DFT-PBE run on NbS3SeW (P3m1) finished: density of states within about 0.2 eV of the Fermi energy = 0.456 states/eV per atom
DFT-PBEsol run on α-GeTe (R3m), +0.8% biaxial strain in the (0001) plane finished: atomic volume = 26.5 Å³ per atom; vs expt.: unstrained GeTe (Fm-3m): volume 27.16 Å³/atom (diffraction)
DFT-PBEsol run on C2MoSi (P3m1) finished: unit-cell parameter a = 3.099 Å, length of lattice vector c = 16.47 Å, mass per unit volume = 5.385 g cm⁻³, average nearest-neighbor distance = 1.917 Å, minimum distance from Si to its nearest neighbors = 1.880 Å, longest center-to-vertex distance in the Si coordination polyhedron = 1.938 Å
AM05 run on GaGe2S5Sb, 2D sheet finished: theoretical lowest direct bandgap = 0.801 eV